Calculated properties

When HfCaF6 (P-31c) is calculated with r²SCAN, the crystal density is 4.07 g/cm3 and the cohesive energy E_c is 5.84 eV atom⁻¹.
We ran r2SCAN+U+rVV10 on MnHg2I6 (P2/c) and found that its maximum on-site magnetic moment is 4.47 Bohr magnetons, its magnetization is 0.00 T and its ferromagnetic stabilization energy relative to the lowest competing magnetic order is -86 meV per magnetic atom.
We ran r²SCAN on InRbP2O7 (P2_1/c) and found that its magnetic moment per atom is 0.0 μB per atom.
When SbBr2F (I-4) is calculated with PBE+D3, the enthalpy of formation is -1.1 eV atom⁻¹.
We ran r²SCAN on Co5Fe3C (R3m) and found that its enthalpy of formation is 0.1 eV atom⁻¹.
When Li12C2O5 (Pmmm) is calculated with r²SCAN, the crystal density is 1.86 g/cm3, the decomposition energy ΔE_d (compound minus competing phases) is 93 meV atom⁻¹ and the cohesive energy E_c is 4.04 eV atom⁻¹.
We ran r²SCAN on NaAs (P2_1/c) and found that its magnetic moment per atom is 0.0 μB per atom.
We ran GGA-PBE on KBaPO4 (I-4) and found that its cell volume per atom is 19 Å³/atom. When KBaPO4 (Pnma) is measured, the volume is 15.55 Å³/atom (diffraction).
We ran r2SCAN+U on Li2Co2VO4(AsO4) (Amm2) and found that its cell volume per atom is 11 Å³/atom.
When Cs2TlGaF6 (Fm-3m) is calculated with HSE, the theoretical minimum direct band gap is 6.63 eV.
We ran r2SCAN, harmonic on Hf2Ba3O7 (I4/mmm) and found that its r2SCAN frequency of the lowest optical mode at Γ (negative values denote imaginary frequencies) is 64 1/cm, its r2SCAN maximum zone-center phonon frequency without the nonanalytic correction is 673 1/cm, its r2SCAN minimum phonon frequency ω_min over cell-doubling modes (< 0 if imaginary) is 33 1/cm, its largest imaginary phonon frequency (r2SCAN, given as negative, 0 if none) is 0 1/cm, its max. phonon freq. (r2SCAN) is 798 1/cm and its first moment of the normalized r2SCAN phonon density of states is 264 1/cm.
When Li5SbSe4 (Immm) is calculated with r2SCANh, the theoretical minimum direct band gap is 2.03 eV, the theoretical energy gap including spin-orbit interaction is 1.59 eV, the crystal density is 3.70 g/cm3 and the decomposition energy ΔE_d (compound minus competing phases) is 64 meV atom⁻¹.